ordered Mg<sub>0.5</sub>Cd<sub>0.25</sub>Hg<sub>0.25</sub>Te (Cm), (001)-plane biaxial strain: +0.75%; DFT (PBEsol); mean electron effective mass 0.10 electron masses
Zr<sub>3</sub>Si<sub>3</sub>N<sub>8</sub> (P-6); MACE-MPA-0 (machine-learned potential); volume 14 Å³ per atom
GeIn<sub>2</sub>S<sub>2</sub>Te<sub>2</sub>, free-standing 2D crystal, in the GeBi<sub>2</sub>S<sub>2</sub>Te<sub>2</sub> lattice; rSCAN; density of states within about 0.2 eV of the Fermi level 0.242 states/eV per atom
MgCaCl<sub>4</sub> (C2/m); PBE+D3; hole mass (harmonic mean over directions) 1.147 m_e
ordered Hf<sub>0.5</sub>Ti<sub>0.5</sub>N (P4/mmm); rSCAN (remark: doubtful: it includes the strain energy of another functional's geometry); formation energy -2.0 eV per atom
ordered Cd<sub>0.2</sub>Zn<sub>0.8</sub>S (R3m), (0001)-plane biaxial strain: -2.4%; DFT (PBEsol); volume 20 Å³ per atom
CoY<sub>2</sub>SrO<sub>5</sub> (Immm), (001)-plane biaxial strain: -2.4%; DFT (PBEsol); longest distance from O to its first shell of neighbours 2.328 Å; strain normal to the (001) plane 1.562 %
MnSe<sub>2</sub>O<sub>6</sub> (P2<sub>1</sub>/c), under uniaxial strain of +1.5% in the [001] direction; r2SCANh; theoretical band gap 2.7 eV
BiSbBr<sub>6</sub>, free-standing 2D crystal; LAK; electron affinity 3.9 eV
RuIrCl<sub>6</sub>, free-standing 2D crystal, uniaxial Δa/a<sub>0</sub> = +1%, with a the shortest lattice vector; PW91; work function 5.7 eV
Lu<sub>2</sub>SbBi (R-3m); PET-OMat-S (machine-learned potential); elastic constant C44 42.89 GPa; Poisson's ratio (Hill average) 0.275; longitudinal speed of sound in a polycrystal 3.136 km/s; transverse speed of sound in a polycrystal 1.748 km/s; elastic Debye temperature 187.8 K
4H-SiC (P6<sub>3</sub>mc), (0001)-plane biaxial strain: +1.5%; DFT (PBEsol); volume 11 Å³ per atom [experimental value: unstrained SiC (R3m): volume 10.33 Å³/atom (diffraction)]
Li<sub>2</sub>CO<sub>3</sub> (P6<sub>3</sub>/mmc); HSE06@PBE; theoretical smallest direct gap 5.867 eV [experimental value: Li2CO3 (C2/c): optical gap 7.5 eV (roughly, between 7.1 and 7.6 eV by the onset's assumed shape, at 295 K, by reflection electron energy loss spectroscopy)]
GaSe (C2/m); rev-vdW-DF2; hole mass (harmonic mean over directions) 0.286 m_e [experimental value: GaSe (phase not stated): hole mass 0.5 m_e (density-of-states, approximate value, p-type, Hall constant)]
ordered Hf<sub>0.25</sub>Zr<sub>0.75</sub>Se<sub>2</sub> (Pmm2); DFT (PBE); volume 24 Å³ per atom
ordered Mg<sub>0.2</sub>Zn<sub>0.8</sub>S<sub>0.6</sub>Se<sub>0.4</sub> (R3m), under uniaxial strain of +2.4% in the [1-100] direction; DFT (PBE); hole mass (harmonic mean over directions) 0.385 m_e; energy relative to the unstrained cell 2.821 meV/atom; uniaxial stress, positive in tension 1.797 GPa
HfCd2 (P63/mmc), +1% biaxial strain in the (0001) plane; PET-MAD-S 1.6 (machine-learned potential); volume 21 Å³ per atom
Ba3HfTi2O9 (P4mm), -2.4% biaxial strain in the (001) plane; DFT (PBE); lattice constant a 3.998 Å; lattice constant c 12.94 Å; density 6.669 g/cm³; mean distance to the nearest neighbour 2.119 Å; shortest distance from O to its first shell of neighbours 1.817 Å; longest distance from O to its first shell of neighbours 2.363 Å
HgZnSeTe (P3m1); Stillinger-Weber (force field); elastic constant C44 20.05 GPa; Poisson's ratio (Hill average) 0.346; longitudinal speed of sound in a polycrystal 3.380 km/s; transverse speed of sound in a polycrystal 1.642 km/s; elastic Debye temperature 181.5 K
ordered Hf<sub>0.5</sub>Ti<sub>0.5</sub>TaO<sub>4</sub> (Cmmm); DFT (r2SCAN); theoretical band gap 0.0 eV
ordered Ge<sub>1.5</sub>Si<sub>1.5</sub>N<sub>4</sub> (R-3m); PET-OMAD-S+D3(BJ) (machine-learned potential); volume 9 Å³ per atom
ordered AlAs<sub>0.5</sub>Sb<sub>0.5</sub> (P3m1); DFT (r2SCAN); hole mass (harmonic mean over directions) 0.261 m_e
CdO (P6<sub>3</sub>mc); DFT (PBE); elastic constant C44 16.55 GPa; Poisson's ratio (Hill average) 0.406; longitudinal speed of sound in a polycrystal 4.310 km/s; transverse speed of sound in a polycrystal 1.714 km/s; elastic Debye temperature 225.2 K [experimental value: CdO (NaCl structure, Fm-3m): Debye temperature 255 K (diffraction, divalent-ion scattering factors, X-ray Debye-Waller factors)]
TaS<sub>2</sub>, free-standing 2D crystal, biaxially strained in plane by +2%; DFT (PBE) (remark: without LO-TO splitting); highest zone-center phonon frequency 381 cm⁻¹